Calculated properties

CsRbTe [P-62m, no. 189]
functional: HSEsol
volume per atom: 47.2 Å³/atom

ScBeCCl [P6_3mc, no. 186]
functional: DFT-r2SCAN
volume per atom: 13.4 Å³/atom

FeScGeSe5 [P-1, no. 2]
functional: r2SCAN+rVV10
volume per atom: 26.1 Å³/atom

Mn2CoNiAs2 [R3m, no. 160]
functional: DFT-r2SCAN
volume per atom: 14.4 Å³/atom

Ca5Zr3Ge6SiTeO28 [P1, no. 1]
functional: DFT-r2SCAN
volume per atom: 10.8 Å³/atom

ZnScNb2N5 [P2/m, no. 10]
functional: DFT-r2SCAN
volume per atom: 12.7 Å³/atom

Y2Fe3CoGe4 [P-4m2, no. 115]
functional: DFT-r2SCAN
volume per atom: 16.6 Å³/atom

Ti9Fe2Ru18B8 [P4/mbm]
functional: DFT-r2SCAN
volume per atom: 12.3 Å³/atom
expt.: volume 12.32 Å³/atom (293 K, diffraction)

Sr5GeAs2 [Pnma, no. 62]
functional: DFT-r2SCAN
volume per atom: 34.4 Å³/atom

Mn3FeGe3 [C2/m, no. 12]
functional: DFT-r2SCAN
volume per atom: 14.9 Å³/atom

CuThZrN3 [Pnma], no spin
functional: DFT-r2SCAN
volume per atom: 13.0 Å³/atom

Zn3(BO3)2 [R-3c, no. 167]
functional: DFT-r2SCAN
volume per atom: 11.5 Å³/atom
expt.: Zn3(BO3)2 (Cc): volume 11.16 Å³/atom (diffraction)